| formula | space group | case | functional | remark | electron effective mass m* [mₑ] | observed |
|---|---|---|---|---|---|---|
| NaNCO | R3m | under biaxial strain of +1.5% in the (0001) plane | GGA-PBEsol | - | 0.65 | - |
| hexagonal ZnS | - | under biaxial strain of +1% in the (0001) plane | GLLB-SC | - | 0.21 | unstrained ZnS (P63mc): electron mass 0.28 m_e (experimental value quoted from Madelung's 1992 compilation) |
| hexagonal CdS | - | - | PBE+D3 | - | 0.13 | electron mass 0.2 m_e (0 K) |
| nitratine (NaNO$_3$) | R$\bar{3}$c | - | r²SCAN | - | 2.60 | - |
| LiInO$_2$ | I4$_1$/amd | - | PBE+D3 | - | 0.29 | - |
| YScTa2O8 | P2 | - | DFT-LDA | - | 2.51 | - |
| ordered Ga$_{0.25}$Sc$_{0.25}$In$_{0.5}$N | R$\bar{3}$m | - | DFT-LDA | - | 0.29 | - |
| ZnGeN$_2$ | R$\bar{3}$m | - | WC | - | 0.43 | - |
| ordered K$_{0.25}$Li$_{0.75}$I | Pm$\bar{3}$m | - | GGA-PBEsol | - | 0.31 | - |
| Al$_3$P$_2$As | P3m1 | - | DFT-LDA | - | 0.32 | - |
| ordered Ga$_{0.5}$In$_{0.5}$N | R$\bar{3}$m | - | WC | - | 0.30 | - |
| HfSiC$_2$ | R3m | uniaxial strain ∥ [0001]: +2% | DFT-LDA | doubtful | 0.60 | - |
| BeZnS$_2$ | P$\bar{4}$m2 | under uniaxial strain of -3.6% in the [100] direction, other dimensions fixed | GGA-PBEsol | - | 0.39 | - |
| AlB2N3 | I-4m2 | +1.6% biaxial strain in the (001) plane, other dimensions held | MS2 | - | 0.38 | - |
| CaSeO$_4$ | I4$_1$/a | - | GGA-PBEsol | - | 0.54 | - |
| HAlO$_2$ | Pmn2$_1$ | under biaxial strain of -1.5% in the (001) plane | PBE+D3(BJ) | - | 0.39 | - |
| MgO | - | - | PBEsol+D3 | - | 0.35 | - |
| AlN | - | (0001)-plane biaxial strain: +4.5%, cell clamped out of plane | r²SCAN | - | 0.28 | - |
| Cd$_3$STe$_2$ | I$\bar{4}$m2 | - | GGA-PBEsol | - | 0.06 | - |
| cristobalite-type BPO4 | I-4 | - | GGA-PBEsol | - | 0.58 | - |
| GaAlBP$_3$ | P3m1 | - | GGA-PBE | - | 0.41 | - |
| ordered Cs$_{0.75}$Rb$_{0.25}$H | Pm$\bar{3}$m | - | GGA-PBEsol | - | 0.47 | - |
| KYTe$_2$ | R$\bar{3}$m | - | LDA (VWN) | - | 0.46 | - |
| hexagonal Li$_3$Sb | - | - | GLLB-SC | - | 0.30 | - |